DFT results

Within BEEF-vdW, AgAlS2 in P3m1 is found to have a theoretical widest gap near the Fermi level of 1.912 eV and a theoretical gap between filled and empty levels of 1.912 eV. When AgAlS2 (I-42d) is measured, the band gap is 3.19 eV (the energy of the direct band-edge exciton, at 300 K, by thermoreflectance spectroscopy, on a single crystal).
A neutral Si vacancy (VSi) in ordered Ge0.5Si2Sn0.5C2 in I-4 (40-atom cell) was studied in PBEsol, where its theoretical widest gap near the Fermi level equals 0.495 eV and its theoretical gap between filled and empty levels equals 0.495 eV.
A neutral K vacancy in CsKCdSn in Amm2 (32-atom cell) was studied in PBE0 (remark: doubtful), where its theoretical widest gap near the Fermi level equals 0.660 eV and its theoretical gap between filled and empty levels equals 0.660 eV.
Sr substituting for K (SrK) (site 1 of 2) in K2GeSe3 in P-1 (1 in 12) was studied in optB88-vdW, where its theoretical widest gap near the Fermi level equals 1.421 eV and its theoretical gap between filled and empty levels equals 0.000 eV.
Within HISS, Si substituting for Ge (SiGe) (site 4 of 4) in Gd2Ge2O7 in P1 (1 in 8) is found to have a theoretical widest gap near the Fermi level of 6.561 eV, a theoretical gap between filled and empty levels of 6.561 eV, a net spin moment of the cell of 56 μB and a largest spin moment on one atom of 6.937 μB.
Cl substituting for O (ClO) (3-fold site) in a sheet of MnTeMoO6 (1 in 24) was studied in HSE06 (remark: not the ground state; doubtful), where its theoretical widest gap near the Fermi level equals 1.628 eV.
Within HSE06, anti-K2NiF4-type K4OBr2 is found to have a theoretical widest gap near the Fermi level of 2.190 eV and a theoretical gap between filled and empty levels of 2.190 eV.
Within HSE06+D3(BJ), a neutral Hf vacancy (site 1 of 4) in Hf4SSe3Te4 in Pm (24-atom cell) is found to have a theoretical widest gap near the Fermi level of 0.286 eV and a theoretical gap between filled and empty levels of 0.286 eV.
Cd substituting for In in InGa2AlP4 in Pmm2 (1 in 4) was studied in HSE06, where its theoretical widest gap near the Fermi level equals 1.963 eV and its theoretical gap between filled and empty levels equals 0.000 eV.
Within PBE0, a neutral Sn vacancy (VSn) in Sc2ZnSnN4 in Pm (32-atom cell) (remark: doubtful) is found to have a theoretical widest gap near the Fermi level of 1.506 eV and a net spin moment of the cell of 2 μB.
Within HSE06, a neutral Cl vacancy (VCl) (site 3 of 3) in TlZnCl3 in Cc (30-atom cell) is found to have a theoretical widest gap near the Fermi level of 1.911 eV, a theoretical gap between filled and empty levels of 1.721 eV, a net spin moment of the cell of 1 μB and a largest spin moment on one atom of 0.114 μB.
In substituting for Ge (InGe) in Ba3GeO5 in P-43m (1 in 4) was studied in HSE06 (remark: doubtful: the run may have ended in a false, metastable or unconverged electronic or spin state), where its theoretical widest gap near the Fermi level equals 3.535 eV.
A neutral Te vacancy (VTe) (site 1 of 3) in Sb2STe2 in P-1 (30-atom cell) was studied in PBE0, where its theoretical widest gap near the Fermi level equals 1.091 eV and its theoretical gap between filled and empty levels equals 1.091 eV.
Sr2GeO4 in I4/mmm was studied in PBEsol, where its theoretical widest gap near the Fermi level equals 2.859 eV and its theoretical gap between filled and empty levels equals 2.859 eV.
Within HSE06, Lu substituting for Mg (LuMg) in MgO in Fm-3m (1 in 27) is found to have a theoretical widest gap near the Fermi level of 6.032 eV and a theoretical gap between filled and empty levels of 0.000 eV. Experiment gives undoped MgO (cubic, Fm-3m) a band gap of 7.5 eV.
Within TASK, a neutral In vacancy (site 1 of 3) in InTe in C2/m (36-atom cell) is found to have a theoretical widest gap near the Fermi level of 1.032 eV and a theoretical gap between filled and empty levels of 0.000 eV. In the lab, undoped InTe (I4/mcm) shows a band gap of 0.22 eV (polycrystal, optical absorption).
ScAl2B3N6 in Cm was studied in RS-DDH, where its theoretical widest gap near the Fermi level equals 4.613 eV and its theoretical gap between filled and empty levels equals 4.613 eV.
Within HSE06, Lu2AlNbO7 in Cm is found to have a theoretical widest gap near the Fermi level of 5.867 eV and a theoretical gap between filled and empty levels of 5.867 eV.
Within HSE06, Ge substituting for Sb (GeSb) in SbFeO2F2 in C2/c (1 in 6) is found to have a theoretical widest gap near the Fermi level of 1.675 eV, a theoretical gap between filled and empty levels of 0.068 eV, a net spin moment of the cell of 0.999 μB and a largest spin moment on one atom of 4.294 μB.
Within sX-LDA, S substituting for Te (site 2 of 2) in BaAg2Te2 in Pnma (1 in 16) is found to have a theoretical widest gap near the Fermi level of 1.218 eV and a theoretical gap between filled and empty levels of 1.218 eV.
Ru substituting for vanadium (Ru_V) in Mg3V2O8 in Cmce (1 in 4) was studied in SCAN0, where its theoretical widest gap near the Fermi level equals 2.922 eV, its theoretical gap between filled and empty levels equals 2.922 eV, its net spin moment of the cell equals 1 μB and its largest spin moment on one atom equals 0.656 μB. In the lab, undoped Mg3V2O8 (Cmce) shows an optical gap of 3.85 eV (fundamental absorption boundary, optical absorption).
Ga2B3N5 in Cm was studied in evGW0@PBEsol, where its theoretical widest gap near the Fermi level equals 4.136 eV and its theoretical gap between filled and empty levels equals 4.136 eV.
A neutral Li vacancy (VLi) in LiSb3O8 in P21/c (48-atom cell) was studied in HSE06, where its theoretical widest gap near the Fermi level equals 2.833 eV and its theoretical gap between filled and empty levels equals 0.000 eV.
As substituting for Se (AsSe) (site 4 of 6) in Cu3GaAl2Se6 in C2 (1 in 12) was studied in PBEsol, where its theoretical widest gap near the Fermi level equals 0.554 eV and its theoretical gap between filled and empty levels equals 0.000 eV.